Calculated properties

r2SCAN run on ZnSnSb₂ (#115) (remark: without LO-TO splitting) finished: highest phonon wavenumber at q = 0 (without LO–TO splitting) = 198 cm^-1
N12 run on tiemannite (HgSe), uniaxial strain ∥ [111]: -0.5% (remark: without LO-TO splitting) finished: highest phonon wavenumber at q = 0 (without LO–TO splitting) = 118 cm^-1 [observed: unstrained HgSe (F-43m): highest zone-centre phonon 133 cm⁻¹ (90 K, Raman scattering)]
r2SCAN run on Ba₃NiO₄ (#167), uniaxial strain ∥ [112̄0]: -1.2% (remark: without LO-TO splitting) finished: highest phonon wavenumber at q = 0 (without LO–TO splitting) = 615 cm^-1
r2SCAN run on K₂TlVSe₄ (#121) (remark: without LO-TO splitting) finished: highest phonon wavenumber at q = 0 (without LO–TO splitting) = 374 cm^-1
r2SCAN run on ordered In₀.₅Al₀.₅Sb (#156), (0001) in-plane biaxial strain of -1.5% (remark: without LO-TO splitting) finished: highest phonon wavenumber at q = 0 (without LO–TO splitting) = 313 cm^-1
PET-MAD-S 1.6 (machine-learned potential) run on Li2CdZnSb2 (R3m) (remark: without LO-TO splitting) finished: highest phonon wavenumber at q = 0 (without LO–TO splitting) = 301 cm^-1
PBEsol run on HfPdCuSn₂ (#119) (remark: without LO-TO splitting) finished: highest phonon wavenumber at q = 0 (without LO–TO splitting) = 235 cm^-1
SevenNet-0+D3(BJ) (machine-learned potential) run on BaMgB₂O₅ (#5), (100) in-plane biaxial strain of -0.5% (remark: without LO-TO splitting) finished: highest phonon wavenumber at q = 0 (without LO–TO splitting) = 1323 cm^-1
HSE06 run on BeHg3S4 (P-43m) (remark: without LO-TO splitting) finished: highest phonon wavenumber at q = 0 (without LO–TO splitting) = 467 cm^-1
PBEsol run on Hf₄InGaN₂ (#187) (remark: without LO-TO splitting) finished: highest phonon wavenumber at q = 0 (without LO–TO splitting) = 544 cm^-1
PET-OMAD-S (machine-learned potential) run on IrSnTe₄ (#12) (remark: without LO-TO splitting) finished: highest phonon wavenumber at q = 0 (without LO–TO splitting) = 164 cm^-1
HSE06 run on CsKAl₂Pb₂ (#99) (remark: without LO-TO splitting) finished: highest phonon wavenumber at q = 0 (without LO–TO splitting) = 250 cm^-1
r2SCAN run on Ni3Cu (P4/mmm) (remark: without LO-TO splitting) finished: highest phonon wavenumber at q = 0 (without LO–TO splitting) = 298 cm^-1
r2SCAN run on ordered ZnS₀.₂₅Se₀.₇₅ (#156), at a pressure of 4.5 GPa (remark: without LO-TO splitting) finished: highest phonon wavenumber at q = 0 (without LO–TO splitting) = 340 cm^-1
r2SCAN run on Ag₂PS₃ (#44) (remark: without LO-TO splitting) finished: highest phonon wavenumber at q = 0 (without LO–TO splitting) = 496 cm^-1
PBEsol run on NaLi₂MoF₆ (#148), uniaxial strain ∥ [0001]: +1.5% (remark: without LO-TO splitting) finished: highest phonon wavenumber at q = 0 (without LO–TO splitting) = 524 cm^-1